Computed values

formula, space group, experiment, method, cell volume per atom [Å^3/atom]
Hf-In compound Hf5In, #189, -, r2SCAN meta-GGA, 22
γ-H4NBr, -, volume = 11.70 Å³/atom (diffraction), r2SCAN+D3(BJ), 11
Cu3AlTe4 (copper aluminum telluride), #121, -, BEEF-vdW, 28
Cs2PoI6, #225, volume = 45.52 Å³/atom (diffraction), DFT (PBEsol), 45
NbW4Mo5, P4/mmm, -, r2SCAN meta-GGA, 16
ordered NbMo0.5W2.5, #71, -, DFT (PBEsol), 16
Heusler ScPd2Sn, #225, volume = 17.19 Å³/atom (diffraction), r2SCAN meta-GGA, 17
Mg2Cd4SSe5, #1, -, DFT (PBEsol), 27